Within PBEsol on HSE06 bands + SOC, boron nitride (space group P-6m2, hexagonal) (initial symmetry P-6m2) is found to have an isotropically averaged electron mobility μe at 300 K of 35.17 cm²/Vs, an in-plane (basal) electron mobility at 300 K of 50.74 cm²/Vs, a c-axis component of the electron mobility tensor at 300 K of 4.030 cm²/Vs, a Tr(μh)/3 at T = 300 K of 91.47 cm²/Vs, a 300 K ab-plane hole mobility μh of 132.9 cm²/Vs and an out-of-plane (c-axis) hole mobility at 300 K of 8.559 cm²/Vs. Measurements on BN (cubic, F-43m) find an electron mobility of 200 cm²/(V s) (300 K), a hole mobility of 500 cm²/(V s) (5e+18 carriers per cm³, Hall mobility, p-type) and a hole mobility of 500 cm²/(V s) (300 K). Measurements on BN (zincblende, F-43m) find an electron mobility of 200 cm²/(V s) (n-type, highest achieved, donor density 6e16 cm-3). Within PBE, the hafnium nickel germanide HfNiGe (space group F-43m, cubic) (-2.4% biaxial strain parallel to (001)) is found to have an electron effective mass m* of 0.67 m_e. TiHfCP (space group P4/mmm, tetragonal) was studied in SevenNet-0 (machine-learned potential), where its E_f equals -0.77 eV atom⁻¹. Within HSE06@PBE, AlNbO4 (space group C2/c) is found to have a theoretical Eg of 4.74 eV. Within PBEsol, aluminum arsenide (+1% uniaxial deformation along [111]) is found to have a volume of 23.0 Å³ per atom. Measurements on unstrained AlAs (F-43m) find a volume of 22.67 Å³/atom (diffraction). Within PBE, the La-Al compound LaAl6 (space group Pm-3m, cubic) is found to have a theoretical Eg of 0.00 eV. 1T-tin disulfide (+1% biaxial strain parallel to (0001)) was studied in PBE+D3(BJ), where its theoretical Eg equals 1.07 eV. In the lab, unstrained SnS2 (P-3m1) shows a band gap of 2.17 eV. Within r²SCAN, alpha-germanium telluride (space group R3m, rhombohedral) (-0.8% biaxial strain parallel to (0001)) is found to have a hole effective mass (harmonic mean over directions) of 0.179 m_e, an E_strain of 1.098 meV per atom and a mean biaxial stress (tension positive) of -0.768 GPa. As measured, GeTe (R3m) has a hole mass of 0.3 m_e (2e+20 carriers per cm³, density-of-states).